[GW (G₀W₀@LDA)] rocksalt magnesium monoxide: calculated Eg^dir = 7.502 eV [lab value: band gap 7.8 eV (rock-salt, approximate)]
[GGA-PBEsol] AlN2Sc (space group R-3m): lowest zone-centre optic mode frequency (negative when imaginary) = 217.2 cm-1, mean electronic dielectric constant ε∞ = 8.046, isotropically averaged refractive index n(λ → ∞) = 2.837, ne − no = -0.026
[TASK] N2Sr2Zn (space group I4/mmm), +0.75% isotropic strain within the (001) plane: electron effective mass m* = 0.60 m_e
[r²SCAN+D3(BJ)] CNbPTi (space group P4/mmm): density of states N(E) averaged over approximately EF ± 0.2 eV = 0.476 states/eV per atom, avg. Fermi velocity vF = 6.258 10⁵ m/s, Voigt–Reuss–Hill shear modulus = 137.5 GPa, VRH-averaged elastic modulus E = 339.4 GPa, elastic modulus C11 = 404.9 GPa, elastic modulus C13 = 72.71 GPa
[GGA-PBEsol] cubic cadmium(II) telluride, +0.5% isotropic strain within the (001) plane: mean κ_lat (T = 300 K) = 6.437 W m-1 K-1, in-plane (⊥ c) lattice thermal conductivity at room temperature = 6.423 W m-1 K-1, c-axis lattice thermal conductivity at room temperature = 6.467 W m-1 K-1, average κL at room temperature (isotopically pure) = 6.593 W m-1 K-1 [lab value: unstrained CdTe (F-43m): thermal conductivity 6.2 W/(m K), thermal conductivity 6.28 W/(m K), thermal conductivity 0.06 W/(cm K) (298 K, approximate value)]
[r²SCAN] KTaO3 (space group Pm-3m), +1% biaxial strain in the (001) plane: cell volume per atom = 13.0 A^3/atom [lab value: unstrained KTaO3 (Pm-3m): volume 12.69 Å³/atom (298 K, diffraction)]
[GGA-PBEsol] Al2AsGaP2 (space group I-4m2): speed of sound (shear waves, polycrystal) = 3.644 km/s, elastic Debye temperature θD = 436.4 K
[GGA-PBEsol] C16 FeZr2: elastic modulus C33 = 206.6 GPa, elastic modulus C44 = 24.72 GPa, polycrystalline Poisson's ratio ν (Hill average) = 0.389, aggregate compressional wave velocity VP = 4.891 km/s, speed of sound (shear waves, polycrystal) = 2.083 km/s, elastic Debye temperature θD = 267.7 K [lab value: Debye temperature 261 K (polycrystal, calorimetric, relaxation calorimetry)]